At the r2SCAN+D3(BJ) level, ZnTa2O6 in C2/m (remark: without LO-TO splitting) shows a highest zone-center phonon frequency of 877 cm⁻¹. According to vdW-DF3-opt1, rhombohedral hafnium(IV) sulfide (HfS2) in R-3m, No. 166 (remark: without LO-TO splitting) has a highest zone-center phonon frequency of 329 cm⁻¹. In the lab, HfS2 (P-3m1) shows a highest zone-centre phonon of 336 cm⁻¹ (single crystal, Raman scattering). According to HSE06 hybrid DFT, tetragonal TaGeSb in P4/nmm, No. 129 (remark: without LO-TO splitting) has a highest zone-center phonon frequency of 245 cm⁻¹. According to DFT (PBEsol), monoclinic Zn2Sn2S3Se in Cm, No. 8 (remark: without LO-TO splitting) has a highest zone-center phonon frequency of 355 cm⁻¹. At the HSE06 hybrid DFT level, orthorhombic MoPt in Pmma, No. 51 (-1.6% (010) biaxial strain) (remark: without LO-TO splitting) shows a highest zone-center phonon frequency of 245 cm⁻¹. At the r2SCAN meta-GGA level, rhombohedral InGa5BAs7 in R3m, No. 160 (+1.5% [0001] uniaxial strain) (remark: without LO-TO splitting) shows a highest zone-center phonon frequency of 612 cm⁻¹. According to r2SCAN+rVV10, HfZr4Se10 in P-3m1 (remark: without LO-TO splitting) has a highest zone-center phonon frequency of 266 cm⁻¹. At the MACE-MPA-0 (machine-learned potential) level, orthorhombic V4CN3 in Pmm2, No. 25 (remark: without LO-TO splitting) shows a highest zone-center phonon frequency of 545 cm⁻¹. According to DFT (PBEsol), CuAu-ordered GaAlN2 ([100], [001] shear strain component = +2.25%) (remark: without LO-TO splitting) has a highest zone-center phonon frequency of 690 cm⁻¹. According to PET-MAD-S 1.6 (machine-learned potential), rhombohedral SrCaBr2 in R-3m, No. 166 (remark: without LO-TO splitting) has a highest zone-center phonon frequency of 143 cm⁻¹. According to PET-OMat-S (machine-learned potential), SrMg3Cu2 in P6/mmm (remark: without LO-TO splitting) has a highest zone-center phonon frequency of 318 cm⁻¹. According to r2SCAN meta-GGA, tetragonal SnSi5 in I-4m2, No. 119 (+1.2% [110] uniaxial strain) (remark: without LO-TO splitting) has a highest zone-center phonon frequency of 480 cm⁻¹. At the DFT (PBEsol) level, SrAl2O4 in C2 (+0.75% biaxial strain in the (010) plane) (remark: without LO-TO splitting) shows a highest zone-center phonon frequency of 892 cm⁻¹. At the DFT (PBEsol) level, Ba2CuTeO6 in I4/mmm (remark: without LO-TO splitting) shows a highest zone-center phonon frequency of 619 cm⁻¹. At the PET-OMAD-S (machine-learned potential) level, PbSi5 in C2/m (+2.4% biaxial strain in the (001) plane) (remark: without LO-TO splitting) shows a highest zone-center phonon frequency of 469 cm⁻¹. According to DFT (PBEsol), cubic ScCu4In in F-43m, No. 216 (+2.4% [001] uniaxial strain) (remark: without LO-TO splitting) has a highest zone-center phonon frequency of 309 cm⁻¹. According to SevenNet-0+D3(BJ) (machine-learned potential), rhombohedral HfZr3F8 in R3m, No. 160 (remark: without LO-TO splitting) has a highest zone-center phonon frequency of 506 cm⁻¹. At the optB86b-vdW level, TeSe2 in C2 (-1.6% uniaxial strain along [010]) (remark: doubtful: it relaxed to a cell whose proportions differ from the given one's by over 8%; without LO-TO splitting) shows a highest zone-center phonon frequency of 169 cm⁻¹. According to DFT-LDA, orthorhombic MgHgTe2 in Pmn2_1, No. 31 (remark: without LO-TO splitting) has a highest zone-center phonon frequency of 267 cm⁻¹. At the HSE06 hybrid DFT level, L10 VPt (+2% [001] uniaxial strain) (remark: without LO-TO splitting) shows a highest zone-center phonon frequency of 223 cm⁻¹. According to DFT (PBEsol), tetragonal Hf3Ru2Cu in P4/mmm, No. 123 (remark: without LO-TO splitting) has a highest zone-center phonon frequency of 204 cm⁻¹. According to r2SCAN meta-GGA, Pb5SSe3Te in R3m (remark: without LO-TO splitting) has a highest zone-center phonon frequency of 201 cm⁻¹. According to r2SCAN meta-GGA, tetragonal InAl4As4Sb in I-4m2, No. 119 (remark: without LO-TO splitting) has a highest zone-center phonon frequency of 373 cm⁻¹. According to r2SCAN meta-GGA, Pb5S2Se3 in R3m (remark: without LO-TO splitting) has a highest zone-center phonon frequency of 252 cm⁻¹. At the SevenNet-0 (machine-learned potential) level, monoclinic LuScAu2O6 in P2/m, No. 10 (remark: without LO-TO splitting) shows a highest zone-center phonon frequency of 706 cm⁻¹. At the HSE06+D3 level, trigonal InSiTe3 in P-31m, No. 162 (remark: without LO-TO splitting) shows a highest zone-center phonon frequency of 500 cm⁻¹. According to r2SCAN meta-GGA, SrCoO6Br in P312 (+0.5% uniaxial strain along [0001]) (remark: without LO-TO splitting) has a highest zone-center phonon frequency of 710 cm⁻¹. At the HSE06+D3(BJ) level, monoclinic C2MgN2S2 in P2_1/c, No. 14 (remark: without LO-TO splitting) shows a highest zone-center phonon frequency of 2233 cm⁻¹. At the rVV10 level, orthorhombic PtNO2F6 in Cmmm, No. 65 (external pressure of 3 GPa) (remark: without LO-TO splitting) shows a highest zone-center phonon frequency of 2318 cm⁻¹. At the r2SCAN meta-GGA level, orthorhombic perovskite potassium metaniobate (remark: without LO-TO splitting) shows a highest zone-center phonon frequency of 603 cm⁻¹. Experimentally, it has a highest zone-centre phonon of 600 cm⁻¹ (orthorhombic perovskite, ceramic, 300 K, Raman). At the SevenNet-l3i5 (machine-learned potential) level, orthorhombic Ca4Ag3AuAs4 in Imm2, No. 44 (remark: without LO-TO splitting) shows a highest zone-center phonon frequency of 194 cm⁻¹. According to HISS, TiP-type molybdenum monocarbide (external pressure of 4 GPa) (remark: without LO-TO splitting) has a highest zone-center phonon frequency of 759 cm⁻¹.